First-principles data

[PET-OMat-S (machine-learned potential)] ordered RuGe₀.₂₅Si₀.₇₅ in R3, #146: modulus of rigidity (Hill average) = 83.02 GPa, VRH-averaged elastic modulus E = 217.0 GPa, C11 = 321.2 GPa, C12 = 133.3 GPa, C13 = 109.8 GPa, C33 = 335.4 GPa
[PBEsol] HfGe₂Si₃N₈ in C2, #5: modulus of rigidity (Hill average) = 92.53 GPa, VRH-averaged elastic modulus E = 238.0 GPa, polycrystalline Poisson's ratio ν (Hill average) = 0.286, isotropic aggregate VP = 7.380 km s⁻¹, aggregate shear-wave velocity VS = 4.040 km s⁻¹
[MACE-MPA-0+D3(BJ) (machine-learned potential)] ordered In₀.₅Ga₀.₅Se₀.₅Te₀.₅ in R3m, #160: modulus of rigidity (Hill average) = 15.65 GPa, VRH-averaged elastic modulus E = 39.97 GPa, C11 = 68.70 GPa, C12 = 23.41 GPa, C13 = 13.36 GPa, C33 = 41.79 GPa
[PBEsol] BN in F4̄3m, #216: modulus of rigidity (Hill average) = 389.7 GPa, VRH-averaged elastic modulus E = 875.2 GPa, C11 = 792.8 GPa, C12 = 183.9 GPa, C44 = 459.6 GPa [experiment: shear modulus 409 GPa (cubic), Young's modulus 909.05 GPa (cubic, 298 K, isotropic aggregate average from single-crystal elastic constants), C11 820 GPa (cubic, 298 K), C12 190 GPa, C44 480 GPa]
[PET-OMAD-S (machine-learned potential)] ordered Mg₀.₅Cd₀.₂₅Zn₀.₂₅Te in P1, #1: modulus of rigidity (Hill average) = 13.62 GPa, VRH-averaged elastic modulus E = 36.52 GPa, highest Γ-point phonon frequency of the simulation cell = 268.7 cm⁻¹, E − E(Pm order, 46% unlike pairs) = 0.601 meV per atom
[GFN1-xTB (tight binding)] rock-salt InN: modulus of rigidity (Hill average) = 71.91 GPa, VRH-averaged elastic modulus E = 180.7 GPa, C11 = 288.1 GPa, C12 = 41.67 GPa, C44 = 49.36 GPa
[MACE-MPA-0 (machine-learned potential)] RbLaHf₂O₆ in P4/mmm, #123: modulus of rigidity (Hill average) = 93.66 GPa, VRH-averaged elastic modulus E = 237.6 GPa, C11 = 304.1 GPa, C12 = 88.71 GPa, C13 = 102.8 GPa, C33 = 345.5 GPa
[PET-OMat-S (machine-learned potential)] WSiC₂ in P3m1, #156: modulus of rigidity (Hill average) = 72.88 GPa, VRH-averaged elastic modulus E = 196.9 GPa, C11 = 339.2 GPa, C12 = 141.1 GPa, C13 = 142.1 GPa, C33 = 469.7 GPa
[SevenNet-0 (machine-learned potential)] YAl₃ in Pm3̄m, #221, on the lattice of YPt3: modulus of rigidity (Hill average) = 52.22 GPa, VRH-averaged elastic modulus E = 136.8 GPa, C11 = 172.0 GPa, C12 = 93.65 GPa, C44 = 63.29 GPa, polycrystalline Poisson's ratio ν (Hill average) = 0.310
[PET-MAD-S 1.6 (machine-learned potential)] cubic SrHfO₃: modulus of rigidity (Hill average) = 106.2 GPa, VRH-averaged elastic modulus E = 262.8 GPa, C11 = 362.7 GPa, C12 = 69.18 GPa, C44 = 85.32 GPa, polycrystalline Poisson's ratio ν (Hill average) = 0.238 [experiment: SrHfO3 (orthorhombic perovskite, Pnma): shear modulus 87.9 GPa (ceramic, 298 K, 91% dense, ultrasonic pulse-echo); SrHfO3 (perovskite, Pnma): Young's modulus 194 GPa]
[PET-OMat-S (machine-learned potential)] ordered Mg₀.₈₇₅Zn₀.₁₂₅Se₀.₇₅Te₀.₂₅ in Amm2, #38: modulus of rigidity (Hill average) = 15.98 GPa, VRH-averaged elastic modulus E = 42.56 GPa, polycrystalline Poisson's ratio ν (Hill average) = 0.332, isotropic aggregate VP = 4.231 km s⁻¹, aggregate shear-wave velocity VS = 2.123 km s⁻¹, elastic-constant Debye temperature TD = 232.8 K
[r2SCAN] Pb₃S₂Se in P3̄m1, #164: modulus of rigidity (Hill average) = 32.31 GPa, VRH-averaged elastic modulus E = 81.74 GPa, C11 = 98.99 GPa, C12 = 30.81 GPa, C13 = 44.54 GPa
[Stillinger-Weber (force field)] ordered HgS₀.₅Se₀.₅ in Cm, #8: modulus of rigidity (Hill average) = 21.31 GPa, VRH-averaged elastic modulus E = 57.10 GPa
[PET-OMat-S (machine-learned potential)] LiSrGaP₂ in I4̄m2, #119: modulus of rigidity (Hill average) = 26.26 GPa, VRH-averaged elastic modulus E = 67.65 GPa, C11 = 136.2 GPa, C12 = 7.67 GPa, C13 = 23.91 GPa, C33 = 97.05 GPa
[MACE-MPA-0 (machine-learned potential)] Li₆ZnCl₈ in Fm3̄m, #225: modulus of rigidity (Hill average) = 17.51 GPa, VRH-averaged elastic modulus E = 44.38 GPa, C11 = 49.34 GPa, C12 = 23.05 GPa, C44 = 21.21 GPa
[PET-MAD-S 1.6+D3(BJ) (machine-learned potential)] Al₂SiO₅ in C2/c, #15: modulus of rigidity (Hill average) = 156.1 GPa, VRH-averaged elastic modulus E = 387.1 GPa, energy relative to the P1̄ phase = 76.40 meV per atom [experiment: Al2SiO5 (sillimanite, Pnma): shear modulus 95.1 GPa (single crystal, Voigt average of single-crystal stiffnesses, Brillouin scattering), Young's modulus 235.9 GPa]
[PBE] SbIn in Pm-3m, on the lattice of RhIn (remark: doubtful): modulus of rigidity (Hill average) = 48.73 GPa, polycrystalline Poisson's ratio ν (Hill average) = 0.431 [experiment: unstrained SbIn (F-43m): shear modulus 22.1 GPa (isotropic average of measured elastic constants); unstrained SbIn (sphalerite, F-43m): Poisson's ratio 0.27]
[MACE-MPA-0 (machine-learned potential)] Ta₆TiSiC₄ in P6̄m2, #187: modulus of rigidity (Hill average) = 102.2 GPa, VRH-averaged elastic modulus E = 271.6 GPa, C11 = 423.1 GPa, C12 = 189.9 GPa, C13 = 194.7 GPa, C33 = 371.9 GPa
[PET-MAD-S 1.6 (machine-learned potential)] PtPd₃Ge₂Si₂ in Pm, #6: modulus of rigidity (Hill average) = 60.82 GPa, VRH-averaged elastic modulus E = 159.5 GPa, polycrystalline Poisson's ratio ν (Hill average) = 0.311, isotropic aggregate VP = 4.823 km s⁻¹, aggregate shear-wave velocity VS = 2.525 km s⁻¹, elastic-constant Debye temperature TD = 336.7 K
[PBEsol] cubic perovskite PbTiO₃: modulus of rigidity (Hill average) = 98.75 GPa, VRH-averaged elastic modulus E = 252.8 GPa, C11 = 321.3 GPa, C12 = 126.3 GPa, C44 = 99.58 GPa [experiment: C11 234 GPa (cubic paraelectric, 783 K), C44 62 GPa (cubic paraelectric, 783 K); PbTiO3 (P4mm): Young's modulus 81 GPa (298 K)]
[PET-MAD-S 1.6 (machine-learned potential)] Ti in Fm-3m: modulus of rigidity (Hill average) = 20.20 GPa, VRH-averaged elastic modulus E = 56.21 GPa, C11 = 94.56 GPa, C12 = 81.69 GPa, C44 = 41.32 GPa, polycrystalline Poisson's ratio ν (Hill average) = 0.391 [experiment: Ti (P63/mmc): shear modulus 44.8 GPa (polycrystal, annealed), Young's modulus 116 GPa (ultrasonic pulse-echo); Ti (hcp, P63/mmc): Poisson's ratio 0.33]
[optB88-vdW] ZrSSe in P3m1, #156: modulus of rigidity (Hill average) = 23.74 GPa, VRH-averaged elastic modulus E = 58.63 GPa, C11 = 123.7 GPa, C12 = 26.93 GPa, C13 = 10.85 GPa
[PET-OMAD-S (machine-learned potential)] Ba3Zr2S4Te3 in I4mm: modulus of rigidity (Hill average) = 16.64 GPa, VRH-averaged elastic modulus E = 43.55 GPa, C11 = 81.28 GPa, C12 = 10.68 GPa, C13 = 26.18 GPa, C33 = 53.83 GPa
[SevenNet-0 (machine-learned potential)] ordered CdS₀.₂₅Se₀.₂₅Te₀.₅ in C2/m, #12: modulus of rigidity (Hill average) = 16.37 GPa, VRH-averaged elastic modulus E = 44.60 GPa
[MACE-MPA-0 (machine-learned potential)] cubic Laves phase HfZn₂: modulus of rigidity (Hill average) = 59.39 GPa, VRH-averaged elastic modulus E = 150.2 GPa, C11 = 191.0 GPa, C12 = 63.66 GPa, C44 = 56.70 GPa, polycrystalline Poisson's ratio ν (Hill average) = 0.264
[PBE] hexagonal-diamond Ge in P6₃/mmc, #194: modulus of rigidity (Hill average) = 41.11 GPa, VRH-averaged elastic modulus E = 96.13 GPa, C11 = 104.5 GPa, C12 = 15.79 GPa, C13 = 16.40 GPa, C33 = 132.3 GPa [experiment: Ge (Fd-3m): shear modulus 54.8 GPa, Young's modulus 132 GPa]
[PET-OMat-S (machine-learned potential)] CuCo₂Ni in Pmm2, #25: modulus of rigidity (Hill average) = 75.12 GPa, VRH-averaged elastic modulus E = 199.1 GPa, polycrystalline Poisson's ratio ν (Hill average) = 0.325, isotropic aggregate VP = 5.670 km s⁻¹, aggregate shear-wave velocity VS = 2.888 km s⁻¹, elastic-constant Debye temperature TD = 432.4 K
[CHGNet 0.3.0 (machine-learned potential)] 4H-C: modulus of rigidity (Hill average) = 219.5 GPa, VRH-averaged elastic modulus E = 542.0 GPa, C11 = 640.8 GPa, C12 = 217.3 GPa, C13 = 134.7 GPa, C33 = 814.1 GPa [experiment: C (diamond, Fd-3m): shear modulus 534.3 GPa (Brillouin scattering), Young's modulus 1143 GPa (CVD)]
[PBE] IrCoGe₂ in P2₁, #4: modulus of rigidity (Hill average) = 44.53 GPa, VRH-averaged elastic modulus E = 117.3 GPa
[PBEsol] K₂AgInBr₆ in Fm3̄m, #225 (remark: doubtful): modulus of rigidity (Hill average) = 9.38 GPa, VRH-averaged elastic modulus E = 25.35 GPa, C11 = 46.66 GPa, C12 = 19.41 GPa, C44 = 7.27 GPa, polycrystalline Poisson's ratio ν (Hill average) = 0.352
[PET-OMAD-S (machine-learned potential)] BaSi₂ in P6/mmm, #191: modulus of rigidity (Hill average) = 16.45 GPa, VRH-averaged elastic modulus E = 44.45 GPa, C11 = 63.65 GPa, C12 = 55.74 GPa, C13 = 30.58 GPa, C33 = 86.64 GPa
[PBE] ordered ZnS₀.₅Se₀.₅ in P4̄m2, #115: modulus of rigidity (Hill average) = 29.97 GPa, VRH-averaged elastic modulus E = 77.72 GPa, C11 = 112.3 GPa, C12 = 28.98 GPa, C13 = 50.96 GPa